Q: What does diffusion Monte Carlo on cohesion (with LDA's fixed nodes) give for barium tetraborate in Pmn2_1, orthorhombic?
A: The cohesive energy E_coh from diffusion quantum Monte Carlo is 6.62 eV/atom.

Q: What does r2SCAN meta-GGA give for CoFeTa2TiGeC3 in P4mm, tetragonal?
A: The rigidity modulus is 133 GPa and the Young's modulus (Y) is 334 GPa.

Q: What does r2SCAN meta-GGA give for CuLiNaOF2 in P-1, triclinic?
A: The enthalpy of formation is -2.24 eV/atom.

Task: estimate the r2SCAN meta-GGA result for RuTiLaO6 in P312, trigonal.
Answer: density ρ 5.34 g/cm3, E_compound − E_competing phases -11 meV/atom and crystal binding energy relative to isolated atoms 6.19 eV/atom

Q: What does r2SCAN meta-GGA give for Sn2Al2Co2Mn2Sr in P4mm, tetragonal?
A: The net magnetization is 0.18 μB per atom.

Task: estimate the r2SCAN meta-GGA result for Zr10CoPd10Pb9Bi in Pmm2.
Answer: cell volume per atom 21.8 Å^3/atom

Q: What does r2SCAN meta-GGA give for CuFeCr4S8 in F-43m?
A: The enthalpy of formation is -0.94 eV/atom.

Task: estimate the r2SCAN+U result for NbNi2O5 in Cc, monoclinic.
Answer: density ρ 5.67 g/cm3 and E_compound − E_competing phases 82 meV/atom

Q: What does r2SCAN+rVV10 give for NbAl2C3 in R-3m?
A: The enthalpy of formation is -0.11 eV/atom.

Task: estimate the r2SCAN meta-GGA result for RuAl2Si in R3m.
Answer: cell volume per atom 15.2 Å^3/atom

Task: estimate the r2SCAN meta-GGA result for Ba2HfIrO6 in R-3m.
Answer: enthalpy of formation -2.76 eV/atom

Q: What does r2SCAN meta-GGA give for a W2NdO7(001) slab in I4/mmm, tetragonal?
A: The work function Φ is 6.24 eV.

Q: What does HSE06 hybrid DFT give for TiAlYSrO6 in P2_1, monoclinic?
A: The calculated smallest direct gap is 4.94 eV and the calculated SOC-corrected band gap is 4.89 eV.

Task: estimate the r2SCAN+U result for Sc2GaTiO5 in P-1.
Answer: cell volume per atom 12.2 Å^3/atom

Q: What does r2SCAN+rVV10 give for La5Sb4P in R-3m?
A: The cell volume per atom is 33.3 Å^3/atom.

Task: estimate the r2SCAN meta-GGA result for Al2Sr2Se5 in C2/c, monoclinic.
Answer: density ρ 4.10 g/cm3 and crystal binding energy relative to isolated atoms 4.22 eV/atom

Task: estimate the r2SCAN meta-GGA result for AlMo2Ge3 in P1, triclinic.
Answer: density ρ 8.09 g/cm3, E_compound − E_competing phases 16 meV/atom, crystal binding energy relative to isolated atoms 4.60 eV/atom and D(EF) 0.31 per eV per atom

Q: What does r2SCAN meta-GGA give for Ir2Y2Ba3O12 in Pn-3m, cubic?
A: The cell volume per atom is 15.1 Å^3/atom.

Task: estimate the r2SCAN+U+rVV10 result for Bi3NiO6 in P-1.
Answer: cell volume per atom 14.4 Å^3/atom

Task: estimate the r2SCANh result for Y3Si5ON9 in Pbcm, orthorhombic.
Answer: calculated smallest direct gap 4.20 eV, calculated SOC-corrected band gap 3.70 eV, density ρ 4.28 g/cm3 and E_compound − E_competing phases -27 meV/atom
In experiments on it, the band gap is 4.0 eV (powder).

Q: What does r2SCAN+U give for Mn5O8 in P4_332, cubic?
A: The net magnetization is 0.69 μB per atom.

Q: What does r2SCAN meta-GGA give for TiPd6KS8 in Pm-3, cubic?
A: The density ρ is 5.60 g/cm3, the crystal binding energy relative to isolated atoms is 4.07 eV/atom and the D(EF) is 0.417 per eV per atom.

Q: What does r2SCAN meta-GGA give for Sn3Ta13 in Pmmm, orthorhombic?
A: The density ρ is 15.20 g/cm3, the crystal binding energy relative to isolated atoms is 7.17 eV/atom and the D(EF) is 0.982 per eV per atom.

Q: What does r2SCAN meta-GGA give for Dy2MgS4 in Cmc21?
A: The enthalpy of formation is -2.18 eV/atom.

Task: estimate the r2SCAN+U result for NiMgO2 in Fd-3m, cubic.
Answer: largest atom-resolved magnetic moment 1.70 Bohr magnetons, Js 0.63 T and min(E_non-FM) − EFM 1 meV per magnetic atom

Task: estimate the r2SCAN+rVV10 result for Mn3Y2P4 in P2_1/m, monoclinic.
Answer: net magnetization 0.00 μB per atom

Q: What does r2SCAN+rVV10 give for Ti8K7Te16 in R-3m, rhombohedral?
A: The cell volume per atom is 30.1 Å^3/atom.

Task: estimate the r2SCAN meta-GGA result for FeHf4Si in P4/mcc, tetragonal.
Answer: density ρ 11.97 g/cm3, E_compound − E_competing phases 84 meV/atom, crystal binding energy relative to isolated atoms 6.17 eV/atom and D(EF) 0.56 per eV per atom

Q: What does r2SCAN+U give for nickel phosphate in R-3m, rhombohedral?
A: The incompressibility is 177 GPa.

Task: estimate the PBEsol+DMFT at 600 K with a fixed double counting result for Cr3S4 in I4_1/amd, tetragonal (double counting: fixed, bands: pbesol, kelvin: 600).
Answer: magnetic-ion character at the poorer band edge in DMFT, set to 0 if gapless or if a wide band determines the gap 0.00 % and DMFT average long-lived local moment per Cr atom 3.37 Bohr magnetons

Task: estimate the r2SCAN meta-GGA result for molybdenum monoxide in P-3m1, trigonal.
Answer: calculated energy gap 0.00 eV

Task: estimate the r2SCAN meta-GGA result for V2Ti2Zn3LiN8 in P-4, tetragonal.
Answer: incompressibility 153 GPa